DFT results

Q: What does HSE06 hybrid DFT give for Cd4TeS3 (R3m)?
A: The computed minimum direct band gap is 0.66 eV and the computed band gap including spin-orbit coupling is 0.35 eV.

Task: estimate the HSE06 hybrid DFT result for monoclinic LaMoN3 (C2/c).
Answer: computed minimum direct band gap 3.11 eV

Task: estimate the HSE06 hybrid DFT result for orthorhombic Bi4Se3S3 (Pmc2_1).
Answer: computed minimum direct band gap 1.70 eV

Task: estimate the HSE06 hybrid DFT result for orthorhombic Ca4N2S (Cmcm).
Answer: computed minimum direct band gap 2.07 eV

Task: estimate the HSE06 hybrid DFT result for Cd4Te2SeS (I-4).
Answer: computed minimum direct band gap 1.50 eV and computed band gap including spin-orbit coupling 1.32 eV

Task: estimate the HSE06 hybrid DFT result for tetragonal Cd5SeS4 (I-4).
Answer: computed minimum direct band gap 1.96 eV and computed band gap including spin-orbit coupling 1.91 eV

Q: What does HSE06 hybrid DFT give for monoclinic strontium trisulfide (SrS3) (Pc)?
A: The computed minimum direct band gap is 2.27 eV and the computed band gap including spin-orbit coupling is 2.27 eV.

Q: What does HSE06 hybrid DFT give for La2TiO5 (Pnma)?
A: The computed minimum direct band gap is 5.26 eV.

Task: estimate the HSE06 hybrid DFT result for orthorhombic InAl2N3 (Cmc2_1).
Answer: computed minimum direct band gap 3.54 eV and computed band gap including spin-orbit coupling 3.54 eV

Q: What does HSE06 hybrid DFT give for tetragonal Hf3GeO8 (I-42m)?
A: The computed minimum direct band gap is 6.57 eV and the computed band gap including spin-orbit coupling is 6.37 eV.

Q: What does HSE06 hybrid DFT give for monoclinic AsTeSe2 (C2/c)?
A: The computed minimum direct band gap is 1.72 eV.

Q: What does HSE06 hybrid DFT give for monoclinic AsSe2 (C2)?
A: The computed minimum direct band gap is 1.98 eV.

Q: What does HSE06 hybrid DFT give for orthorhombic In2AlN3 (Cmc2_1)?
A: The computed minimum direct band gap is 1.78 eV and the computed band gap including spin-orbit coupling is 1.78 eV.

Q: What does HSE06 hybrid DFT give for trigonal CaZn2P2 (P-3m1)?
A: The computed minimum direct band gap is 1.94 eV.

As measured, In0.5Ga0.5N (alloy, wurtzite, P63mc) has a band gap of 1.75 eV (film, 295 K, optical absorption).
Q: What does HSE06 hybrid DFT give for tetragonal InGaN2 (I-42d)?
A: The computed minimum direct band gap is 1.50 eV and the computed band gap including spin-orbit coupling is 1.50 eV.

Task: estimate the HSE06 hybrid DFT result for monoclinic GaGeO3 (P2_1/c).
Answer: computed minimum direct band gap 3.87 eV and computed band gap including spin-orbit coupling 3.77 eV

Experimentally, CrO3 (Ama2) has a band gap of 2.0 eV.
Task: estimate the HSE06 hybrid DFT result for CrO3 (Ama2).
Answer: computed minimum direct band gap 3.49 eV

Task: estimate the r2SCAN meta-GGA result for barite-type barium selenate.
Answer: computed minimum direct band gap 4.91 eV

When CdZn3Se4 (alloy, F-43m) is measured, the band gap is 2.46 eV (film, 15 K, photoluminescence).
Task: estimate the HSE06 hybrid DFT result for cubic CdZn3Se4 (P-43m).
Answer: computed minimum direct band gap 2.10 eV and computed band gap including spin-orbit coupling 1.96 eV

Task: estimate the HSE06 hybrid DFT result for rhombohedral Zn2InSbO6 (R3).
Answer: computed minimum direct band gap 3.09 eV

Task: estimate the HSE06 hybrid DFT result for Y2Ge2O7 (P43212).
Answer: computed minimum direct band gap 5.83 eV and computed band gap including spin-orbit coupling 5.82 eV

Q: What does r2SCAN meta-GGA give for calcite-type chromium borate?
A: The computed minimum direct band gap is 2.66 eV.

Q: What does r2SCAN meta-GGA give for Ba3Sn2O7 (I4/mmm)?
A: The computed minimum direct band gap is 2.95 eV.